Li5Ca9(BO3)7F2 (P1): theory against experiment

Volume: calculated: r2SCAN 11.55 Å³/atom | expt.: 11.63 Å³/atom (296 K, diffraction)